First-principles data

| Crystal | Space group | System | observed | Functional | Remark | Mean atomic volume [A^3/atom] |
|---|---|---|---|---|---|---|
| VWC | Pmn21 | -1.6% uniaxial strain along [100] | - | DFT (PBEsol) | - | 11 |
| rhombohedral CuAl | R-3m | - | CuAl (C2/m): volume 14.03 Å³/atom (diffraction) | PET-MAD-S 1.6 (machine-learned potential) | - | 13 |
| Mg2TiGeO6 | R3 | +2.4% biaxial strain in the (0001) plane | - | MACE-MPA-0+D3(BJ) (machine-learned potential) | - | 10 |
| tetragonal TiAgAl2 | P4/mmm | at 4.5 GPa | - | EAM (force field) | doubtful: it relaxed to a cell whose proportions differ from the given one's by over 8% | 16 |
| monoclinic PbSnS2 | Cm | - | - | DFT (PBEsol) | - | 25 |
| cubic CoPt | Pm-3m | - | CoPt (P4/mmm): volume 13.34 Å³/atom (diffraction) | MACE-MPA-0 (machine-learned potential) | - | 14 |
| hexagonal MoP | P-6m2 | +2% biaxial strain in the (10-10) plane | unstrained MoP (P-6m2): volume 14.35 Å³/atom (diffraction) | vdW-DF-cx | - | 15 |
| monoclinic ordered Hf1.5Zr1.5O | C2 | - | - | DFT (PBE) | - | 18 |
| tetragonal Hf2TiO6 | I4/mmm | - | - | SevenNet-0 (machine-learned potential) | - | 10 |
| CdZn3S4 | P3m1 | +1.5% biaxial strain in the (10-10) plane | - | DFT-LDA | - | 21 |
| TaGeC2 | P3m1 | P3m1 order with 25% unlike pairs | - | MACE-MPA-0 (machine-learned potential) | - | 13 |
| tetragonal ordered Cd0.2Zn0.8S | I-4m2 | +2% biaxial strain in the (110) plane | - | PET-MAD-S 1.6 (machine-learned potential) | - | 21 |
| ZrGeSi4N8 | R3m | +1% biaxial strain in the (11-20) plane | - | SevenNet-l3i5+D3(BJ) (machine-learned potential) | - | 10 |
| orthorhombic Ti3MoIrCu5 | Amm2 | at 8 GPa | - | vdW-DF-C09 | - | 13 |
| trigonal B3NAs2 | P3m1 | - | - | DFT (PBE) | - | 11 |
| Sn2Ge3Si3 | P3m1 | - | - | DFT (PBE) | - | 25 |